First-principles data

crystal; space group; case; theory; remark; result; experiment
FrPbCO3F; P-6m2, no. 187; (11-20) face, 8.1 Å film; N12-SX; -; EA 1.5 eV; -
ordered Zn0.5Mg0.25Cd0.25S0.75Se0.25; Pm, no. 6; -; HSEsol; -; calculated band gap 2.7 eV; -
Sc4InS2; Cmcm; neutral S vacancy, 28-atom cell; r2SCAN; -; "mean outward relaxation of the nearest neighbours around the defect -0.059 Å; largest displacement magnitude among host-lattice atoms 0.150 Å"; -
In5GaSe3S3; Cm, no. 8; -; r²SCAN+D3(BJ)-ATM; -; ΔH_f -0.7 eV per atom; -
CaBi; P4/mmm; (110) surface, 7.9 Å film; r2SCAN; -; surface energy per unit area 0.5 J/m^2; -
Ba2MgBi2; Cmc21, no. 36; (1 1 0) face, 4.8 Å film; PBEsol; -; calculated direct band gap 1.013 eV; -
Ti3W3Al2; R32, no. 155; (10-10) face, 8.2 Å film; r²SCAN+SOC; doubtful: it includes the strain energy of another functional's geometry; surface energy per unit area 2.4 J/m^2; -
Sr3EuMg4Bi8; Amm2; -; PBEsol; -; ΔH_f -0.6 eV per atom; -
TlCuZrSe3; Cmcm, no. 63; (1 1 0) face, 11.0 Å film; LDA; doubtful: it includes the strain energy of another functional's geometry; surface energy per unit area 0.6 J/m^2; -
chalcopyrite CuInTe2; -; Ta_In, 1 in 8; N12; -; "cell spin magnetic moment 1.925 Bohr magnetons; maximum atom-resolved spin moment 0.968 Bohr magnetons"; -
BaPtPdIn2; P4/nmm; (100) surface, 7.1 Å film; r2SCAN; doubtful: the cells may differ in a second way, such as a distortion that only some of them made, so their differences needn't come from the stated change; surface energy per unit area 0.8 J/m^2; -
PtAu4Ag; Cmc21; (010) surface, 14.8 Å film; HISS; -; near-Fermi-level density of states (DOS, window half-width ≈ 0.2 eV) 0.275 states/eV per atom; -
Sc2S3; C2/c, no. 15; (0 1 0) face, 16.3 Å film; r2SCAN; -; EA 4.3 eV; -
ZrPd3; I4/mmm; (100) surface, 4.0 Å film; r²SCAN+rVV10; -; near-Fermi-level density of states (DOS, window half-width ≈ 0.2 eV) 0.726 states/eV per atom; -
Pt3In; I4/mmm, no. 139; (1 0 0) face, 6.1 Å film; r²SCAN+SOC; -; near-Fermi-level density of states (DOS, window half-width ≈ 0.2 eV) 0.777 states/eV per atom; -
Ta5Ru; C2/m, no. 12; -; r²SCAN+rVV10; doubtful: it includes the strain energy of another functional's geometry; ΔH_f -0.2 eV per atom; -
Ti5VRh6; Immm, no. 71; (0 0 1) face, 18.1 Å film; r²SCAN+D3(BJ); -; near-Fermi-level density of states (DOS, window half-width ≈ 0.2 eV) 0.722 states/eV per atom; -
MnPtSe4; C2/m, no. 12; vanadium substitutional on manganese, 1 in 6; vdW-DF2; "not the ground state; doubtful: the moment doesn't fit the electron count, so bands are partly filled on this k-mesh"; "cell spin magnetic moment 16.34 Bohr magnetons; maximum atom-resolved spin moment 3.089 Bohr magnetons"; -
RuPtNiAl3; P4mm, no. 99; Vac_Pt^0, 24-atom cell; HSE06; -; near-Fermi-level density of states (DOS, window half-width ≈ 0.4 eV) 0.271 states/eV per atom; -
ordered GeS0.5Te0.5; P21/m, no. 11; -; LDA; doubtful: it includes the strain energy of another functional's geometry; ΔH_f -0.2 eV per atom; -
Cs2HgF6; Fm-3m, no. 225; (1 1 0) face, 9.6 Å film; PBEsol; doubtful: the cells may be in different spin or electronic states, so their differences needn't come from the stated change; near-Fermi-level density of states (DOS, window half-width ≈ 0.2 eV) 1.117 states/eV per atom; -
NiCuAl2; Fm-3m, no. 225; -; SG4; -; near-Fermi-level density of states (DOS, window half-width ≈ 0.4 eV) 0.231 states/eV per atom; -
Ba4Hf3S10; I4/mmm, no. 139; Bi_Hf (site 2 of 2), 1 in 6; mBEEF; doubtful: the moment doesn't fit the electron count, so bands are partly filled on this k-mesh; "cell spin magnetic moment 0.782 Bohr magnetons; maximum atom-resolved spin moment 0.062 Bohr magnetons"; -
ordered In2S1.5SeTe0.5; Cm, no. 8; -; LDA; -; near-Fermi-level density of states (DOS, window half-width ≈ 0.4 eV) 0.081 states/eV per atom; -
Fe3PtPd2; Pmmm; (110) surface, 4.3 Å film; HSE06; -; net magnetic moment μ 1.9 μB per atom; -
Ba2CoSi2O7; P-421m, no. 113; Sr_Ba, 25% Sr; DSH; -; "calculated largest gap near E_F 6.910 eV; calculated HOMO-LUMO gap 6.910 eV; cell spin magnetic moment 6 Bohr magnetons; maximum atom-resolved spin moment 2.741 Bohr magnetons"; -
HfNi2Cu3; P6/mmm, no. 191; -; mBEEF; -; near-Fermi-level density of states (DOS, window half-width ≈ 0.4 eV) 0.526 states/eV per atom; -
ordered Mg0.25Cd0.25Zn0.5Te; P3m1, no. 156; (11-20) face, 4.4 Å film; LDA; -; ionization potential (IP) 5.9 eV; -
MgLi2SiSe4; I-42m, no. 121; -; r2SCAN; -; Debye temperature Θ_D from the average sound velocity 261.1 K; -
zinc-blende ScN; -; -; r2SCAN; -; bulk modulus B_0 150 GPa; ScN (Fm-3m): bulk modulus 221 GPa (powder, synchrotron XRD in a diamond anvil cell to 53.9 GPa)
YCu3Ga2; P63/mmc; -; r2SCAN; -; near-Fermi-level density of states (DOS, window half-width ≈ 0.4 eV) 0.401 states/eV per atom; -
AgInBi; F-43m, no. 216; (1 1 0) face, 7.2 Å film; HSE03; doubtful; near-Fermi-level density of states (DOS, window half-width ≈ 0.2 eV) 0.468 states/eV per atom; -